How well do first-principles methods describe Sr3GaSb3 (P21/c)?

Transverse speed of sound. Calculations give 2.2 km/s with r2SCAN+rVV10. In the lab it is 2.13 km/s (polycrystal, 98% dense, 300 K, ultrasonic).

Longitudinal speed of sound. Calculations give 3.8 km/s with r2SCAN+rVV10. In the lab it is 3.75 km/s (polycrystal, 98% dense, 300 K, ultrasonic).

Bulk modulus. Calculations give 39 GPa with r2SCAN+rVV10. In the lab it is 39.4 GPa (speed of sound).

Shear modulus. Calculations give 23.9 GPa with r2SCAN+rVV10. Measurements give 22.3 GPa (polycrystal, 98% dense, 300 K, ultrasonic sound velocities).

Volume. Calculations give 33.59 Å³/atom with r2SCAN+rVV10. Measurements give 33.64 Å³/atom (diffraction).

Density. Calculations give 4.93 g/cm³ with r2SCAN+rVV10. Experiment gives 4.92 g/cm³ (theoretical density from unit cell).